DFT results

Substitutional N on the O site (site 2 of 4) in beta-SrAl2O4 [P63] (1 in 24) was studied in DFT-HSE06 (remark: doubtful), where its computed widest gap near the Fermi level equals 3.097 eV. Experiment gives undoped SrAl2O4 (P21) a band gap of 6.5 eV.
Within DFT-PBEsol, substitutional Sb on the Si site (site 3 of 4) in orthorhombic TiNi3Si4 [Pmc21] (6.25% Sb) is found to have a density of states within about 0.4 eV of the Fermi level of 0.441 states/eV per atom.
tetragonal Fe2Al [I4/mmm] was studied in PBEsol+DMFT, where its largest lasting moment of a d shell in the paramagnet equals 1.445 μB, its largest instantaneous moment of a d shell equals 2.166 μB and its mass enhancement of the quasiparticles equals 3.697.
Within B3LYP, monoclinic In7N2P3As2 [Cm] is found to have a computed widest gap near the Fermi level of 0.545 eV and a computed gap between filled and empty levels of 0.545 eV.
The (10-10) surface of CoPt2 [P-62m] (18.9 Å film) was studied in DFT-HSE06, where its computed band gap equals 0.00 eV.
Within MS-B86bl, a neutral Pt vacancy defect in tetragonal Hf2PtSi2 [P4/mbm] (40-atom cell) is found to have a density of states within about 0.4 eV of the Fermi level of 0.375 states/eV per atom.
Ga substituting for Si (site 3 of 3) in Si4GeSn3 [Pmm2] (1 in 16) was studied in DFT-HSE06, where its density of states within about 0.4 eV of the Fermi level equals 0.153 states/eV per atom.
Within r2SCAN+D4, Cl substituting for N in zinc-blende GaN [F-43m] (1 in 16) (remark: doubtful) is found to have a substitution energy of 4.94 eV.
monoclinic ScBi3Se6 [P21/m] was studied in DFT (LDA), where its computed smallest direct gap equals 0.880 eV.
Within optB86b-vdW, Ca5Se4Te [I4/m] is found to have a hole mass (harmonic mean over directions) of 0.389 m_e.
Neutral antisite K on the Na sublattice in tetragonal KNaS [P4/nmm] (24-atom cell) was studied in DFT-r2SCAN, where its mean outward shift of the defect site's first shell of neighbours equals 0.136 Å and its largest shift of a host atom equals 0.136 Å.
Within DFT-PBEsol, the (100) surface of CsRbPdSe2 [Imm2] (3.8 Å film) is found to have an electron affinity of 3.37 eV.
Within DFT-HSE06, substitutional Se on the P site (site 3 of 4) in rhombohedral ordered In0.25Al0.75P0.5As0.5 [R3m] (6.25% Se) is found to have a computed widest gap near the Fermi level of 1.596 eV and a computed gap between filled and empty levels of 0.000 eV.
A (110)-oriented surface of cubic K2NiF6 [Fm-3m] (5.7 Å film) was studied in DFT-HSE06, where its computed smallest direct gap equals 4.813 eV.
Within DFT-PBEsol, a neutral Nb vacancy defect (16-fold site) in monoclinic Ta2Nb4Si5 [C2/c] (44-atom cell, from the pure elements) is found to have a formation energy of 3.23 eV.
orthorhombic Hf6FeCo2N6 [Fmmm] was studied in DFT-r2SCAN (remark: doubtful), where its largest spin moment on one atom equals 0.872 μB.
A free-standing 2D crystal of monoclinic TaPtSe3Te [Cm] (3 layers) was studied in MS0 (remark: doubtful), where its work function equals 4.29 eV.
Within DFT-HSE06, a (010)-oriented surface of orthorhombic Ag5Al [Cmmm] (18.1 Å film) is found to have a work function of 4.10 eV.
The (11-20) surface of InGa3PAs3 [R3m] (8.1 Å film) was studied in DFT-PBEsol, where its ionization energy equals 5.04 eV.
Within rVV10, substitutional Ir on the Ta site in monoclinic Ta2PdS6 [C2/m] (1 in 6) (remark: doubtful: the average over energy may be far from the value at the Fermi level itself, and can even change the other way) is found to have a density of states within about 0.4 eV of the Fermi level of 0.161 states/eV per atom.
Within DFT-PBEsol, Cl substituting for O (next to 2 Cu) in Sr2CuO3 [Immm] (1 in 15) is found to have a substitution energy of 2.37 eV.
Within DFT-PBEsol, La2Ni2Ga [P4/mbm] is found to have a lowest optical phonon at the zone centre (negative if imaginary) of 40.54 cm⁻¹.
Within r2SCAN+SOC, a (101)-oriented surface of tetragonal NbPt3Al2 [P4/mmm] (13.7 Å film) is found to have a density of states within about 0.2 eV of the Fermi level of 0.514 states/eV per atom.
Within DD-PBE0, a neutral Y vacancy defect (site 1 of 2) in trigonal Y2H2BrI3 [P3m1] (32-atom cell) (remark: doubtful: the k-mesh, or the interpolation on it, may be too coarse) is found to have a computed widest gap near the Fermi level of 3.065 eV, a net spin moment of the cell of 1 μB and a largest spin moment on one atom of 0.106 μB.